Computed values

LaTiRuO6 (P312, trigonal) was studied in r²SCAN+U, where its largest atomic magnetic moment equals 1.60 μB, its μ_0M equals 0.00 T and its energy of the lowest non-ferromagnetic order relative to the ferromagnetic state equals -8 meV per magnetic atom. Within r2SCAN, Co3NiPt5 (I4mm, tetragonal) is found to have a largest atomic magnetic moment of 2.23 μB, a μ_0M of 0.86 T, a spin polarization ratio at the Fermi energy (absolute value) of 63 % and an energy of the lowest non-ferromagnetic order relative to the ferromagnetic state of 8 meV per magnetic atom. LiCa4Ni3N4 (Pccm, orthorhombic) was studied in PBEsol (remark: the magnetic order is undecided), where its largest atomic magnetic moment equals 0.21 μB, its μ_0M equals 0.00 T, its spin polarization ratio at the Fermi energy (absolute value) equals 0.00 % and its energy of the lowest non-ferromagnetic order relative to the ferromagnetic state equals -1 meV per magnetic atom. Within r2SCAN, Fe7Ta3O18 (P312, trigonal) (remark: the magnetic order is undecided) is found to have a largest atomic magnetic moment of 3.90 μB, a μ_0M of 0.17 T and an energy of the lowest non-ferromagnetic order relative to the ferromagnetic state of -335.9 meV per magnetic atom. BaCr2RuO6 (Ama2, orthorhombic) was studied in r²SCAN+U, where its largest atomic magnetic moment equals 2.40 μB, its μ_0M equals 0.33 T and its energy of the lowest non-ferromagnetic order relative to the ferromagnetic state equals -43 meV per magnetic atom. Within r²SCAN+U, Cu3FeGaRh3O9 (P3m1, trigonal) is found to have a largest atomic magnetic moment of 4.03 μB and an energy of the lowest non-ferromagnetic order relative to the ferromagnetic state of -7 meV per magnetic atom. Within r2SCAN, Ba3Sc2P4 (R-3m, rhombohedral) (remark: the magnetic order is undecided) is found to have a largest atomic magnetic moment of 0.17 μB, a μ_0M of 0.02 T, a spin polarization ratio at the Fermi energy (absolute value) of 54 % and an energy of the lowest non-ferromagnetic order relative to the ferromagnetic state of 0.0 meV per magnetic atom. MnFe6In3GaTiO18 (Pnn2, orthorhombic) was studied in r²SCAN+U, where its largest atomic magnetic moment equals 4.25 μB and its energy of the lowest non-ferromagnetic order relative to the ferromagnetic state equals -203 meV per magnetic atom. Y2Sc2ZrP3 (Imm2, orthorhombic) was studied in r²SCAN+rVV10, where its largest atomic magnetic moment equals 0.55 μB, its μ_0M equals 0.00 T and its spin polarization ratio at the Fermi energy (absolute value) equals 0.00 %. Within r2SCAN, Heusler Pd2MnAl (remark: the magnetic order is undecided) is found to have a largest atomic magnetic moment of 4.07 μB, a μ_0M of 0.88 T, a spin polarization ratio at the Fermi energy (absolute value) of 19 % and an energy of the lowest non-ferromagnetic order relative to the ferromagnetic state of 1 meV per magnetic atom. As measured, Pd2MnAl (cubic, Pm-3m) has an ordered moment of 4.4 μB (for Mn, 4.2 K). Mn2FeGa (Imm2, orthorhombic) was studied in r2SCAN, where its largest atomic magnetic moment equals 3.33 μB, its μ_0M equals 0.00 T and its spin polarization ratio at the Fermi energy (absolute value) equals 0.00 %. Experiment gives Mn2FeGa (tetragonal Heusler (D0_22-type), I4/mmm) a saturation moment per atom of 0.1775 μB (5 K, magnetometry). Within r²SCAN+U, YMnInO5 (P21/c) (remark: the magnetic order is undecided) is found to have a largest atomic magnetic moment of 2.61 μB, a μ_0M of 0.37 T and an energy of the lowest non-ferromagnetic order relative to the ferromagnetic state of 0.0 meV per magnetic atom. FePd2Au (I4/mmm, tetragonal) was studied in r2SCAN, where its largest atomic magnetic moment equals 3.52 μB, its μ_0M equals 0.77 T, its spin polarization ratio at the Fermi energy (absolute value) equals 37 % and its energy of the lowest non-ferromagnetic order relative to the ferromagnetic state equals 100 meV per magnetic atom. Within r2SCAN, Y5Fe4CoB5 (P4/n, tetragonal) (remark: the magnetic order is undecided) is found to have a largest atomic magnetic moment of 1.68 μB, a μ_0M of 0.31 T, a spin polarization ratio at the Fermi energy (absolute value) of 30 % and an energy of the lowest non-ferromagnetic order relative to the ferromagnetic state of 3 meV per magnetic atom. Within r²SCAN+U+rVV10, Co(SO4)F (P-1, triclinic) is found to have a largest atomic magnetic moment of 3.06 μB, a μ_0M of 0.00 T and an energy of the lowest non-ferromagnetic order relative to the ferromagnetic state of -62 meV per magnetic atom. Within r²SCAN+U, trirutile cobalt tantalate is found to have a largest atomic magnetic moment of 2.63 μB, a μ_0M of 0.00 T and an energy of the lowest non-ferromagnetic order relative to the ferromagnetic state of -3 meV per magnetic atom. Ba5NiO2 (P21/m, monoclinic) was studied in r2SCAN, where its largest atomic magnetic moment equals 0.38 μB, its μ_0M equals 0.00 T, its spin polarization ratio at the Fermi energy (absolute value) equals 0.00 % and its energy of the lowest non-ferromagnetic order relative to the ferromagnetic state equals -112 meV per magnetic atom. KFe4N4 (I4/m, tetragonal) was studied in r2SCAN, where its largest atomic magnetic moment equals 3.21 μB, its μ_0M equals 0.00 T and its energy of the lowest non-ferromagnetic order relative to the ferromagnetic state equals -486 meV per magnetic atom. Within r²SCANh, hexagonal FeInO3 is found to have a largest atomic magnetic moment of 3.82 μB, a μ_0M of 0.00 T and an energy of the lowest non-ferromagnetic order relative to the ferromagnetic state of -204 meV per magnetic atom. Within r²SCAN+U, Sr6ZrTi3Tc2O18 (C2/m) is found to have a largest atomic magnetic moment of 1.56 μB, a μ_0M of 0.00 T and an energy of the lowest non-ferromagnetic order relative to the ferromagnetic state of -62 meV per magnetic atom. Within r²SCAN+U+rVV10, Ba4YZnRuMoO12 (Pmmn, orthorhombic) is found to have a largest atomic magnetic moment of 1.55 μB, a μ_0M of 0.00 T and an energy of the lowest non-ferromagnetic order relative to the ferromagnetic state of -26 meV per magnetic atom. Gd4O5 (P2, monoclinic) was studied in r2SCAN, where its largest atomic magnetic moment equals 8.32 μB, its μ_0M equals 0.00 T and its energy of the lowest non-ferromagnetic order relative to the ferromagnetic state equals -5 meV per magnetic atom. FeNi3Al2 (P-3m1, trigonal) was studied in r2SCAN, where its largest atomic magnetic moment equals 3.07 μB, its μ_0M equals 0.00 T, its spin polarization ratio at the Fermi energy (absolute value) equals 0.00 % and its energy of the lowest non-ferromagnetic order relative to the ferromagnetic state equals -42 meV per magnetic atom. Within r2SCAN, Cr6Pt (I4/mmm, tetragonal) is found to have a largest atomic magnetic moment of 2.88 μB, a μ_0M of 0.00 T and a spin polarization ratio at the Fermi energy (absolute value) of 0.00 %.